Computed values

crystal	symmetry	case	theory	remark	result	expt.
Mo₃WN₄	P3̄m1, no. 164	(0001) plane strained biaxially by +4.5%	DFT-PBE	-	volume 11 Å3/atom	-
ReNbS₃Te	P3m1, no. 156	-	PBE+D3(BJ)	-	heat of formation -0.7 eV/atom	-
Mg₃PAs	Cmme, no. 67	-	GW (G0W0@PBE)	-	theoretical E_gap 1.0 eV	-
GeSiO₄	Cc, no. 9	(100) plane strained biaxially by +1%	DFT-r2SCAN	-	theoretical lowest direct bandgap 5.331 eV	-
Cd8S5Se3	Pm	+1% uniaxial strain along [001]	Stillinger-Weber (force field)	-	volume 26 Å3/atom	-
Ni₂STe	P6̄m2, no. 187	-	DFT-PBE	-	volume 16 Å3/atom	-
α-TeO₂	P4₁2₁2, no. 92	(100) plane strained biaxially by +3%	DFT-PBEsol	-	theoretical E_gap 2.8 eV	unstrained TeO2 (P43212): band gap 3.69 eV (powder, 295 K, diffuse reflectance)
LiAgSb₂Br₁₂	R3̄m, no. 166	pressurized to 5 GPa	PBE+D3(BJ)	doubtful	average DOS within approximately ±0.4 eV of the Fermi level 0.364 states/eV per atom	-
BVO₄	Cmmm, no. 65	-	DFT (LDA)	-	heat of formation -2.2 eV/atom	-
V₅HfCN₅	P3m1, no. 156	-3.6% equibiaxial strain in (0001), other strain components zero	GFN1-xTB (tight binding)	doubtful: it relaxed to a cell whose proportions differ from the given one's by over 8%	strain energy Es 27.40 meV per atom; direction-averaged in-plane stress σip (positive for tension) -16.58 GPa	-
wurtzite SiGe	-	-	DFT-PBE	-	isotropic aggregate VP 6.251 km/s; shear sound speed (polycrystalline) 3.836 km/s; θD from the mean sound velocity 449.2 K	-
GaBNAs	P6̄m2, no. 187	-	r2SCAN+D3(BJ)	-	theoretical lowest direct bandgap 1.002 eV	-
Zr₂HfN₃	P2₁/m, no. 11	-	DFT-PBE	-	average DOS within approximately ±0.4 eV of the Fermi level 0.321 states/eV per atom; configurational energy (P2/m ordering taken as zero) -2.693 meV per atom	-
Ga₂LuLaO₆	I4̄2m, no. 121	-	DFT-PBEsol	doubtful	hole eff. mass (directional harmonic avg.) 0.987 m_0	-
Pd₂PtIrSi₄	Pm, no. 6	-	PET-OMat-S (machine-learned potential)	without LO-TO splitting	maximum zone-center phonon frequency (no LO-TO splitting) 401 cm^-1	-
orthorhombic perovskite TiBaO₃	-	(001) plane strained biaxially by -0.5%	PET-OMAD-S (machine-learned potential)	-	strain energy Es 0.671 meV per atom; direction-averaged in-plane stress σip (positive for tension) -1.704 GPa	-
InRh₃Fe₂	P3̄m1, no. 164	-	PET-OMat-S (machine-learned potential)	-	heat of formation -0.1 eV/atom	-
Al₂SrSi₂	P3̄m1, no. 164	-	PET-MAD-S 1.6 (machine-learned potential)	-	volume 23 Å3/atom	-
ZrHf₂GeO₈	Cm, no. 8	-	PET-OMAD-S (machine-learned potential)	-	volume 11 Å3/atom	-
Mo₂W₂Ta	I4/mmm, no. 139	-	MACE-MPA-0 (machine-learned potential)	-	volume 16 Å3/atom	-
rock-salt CaS	-	(111) plane strained biaxially by +1.2%	DFT-HSE06	-	theoretical lowest direct bandgap 4.319 eV	unstrained CaS (NaCl structure, Fm-3m): smallest direct gap 5.34 eV (2 K, at X)
VNaS₂	R3̄m, no. 166	with the lattice vectors of NaVSe₂	DFT-PBEsol	-	average DOS within approximately ±0.2 eV of the Fermi level 1.063 states/eV per atom; average Fermi velocity 0.845 10⁵ m/s; near-EF spin polarization 100 %; highest spin magnetic moment among all atomic sites 1.912 Bohr magnetons	-
BiAlSr₂O₆	Fm3̄m, no. 225	pressurized to 9 GPa	DFT-PBEsol	doubtful	hole eff. mass (directional harmonic avg.) 0.893 m_0	-
ZnMgO₂	R3m, no. 160	-	DFT-PBE	-	static dielectric constant 8	-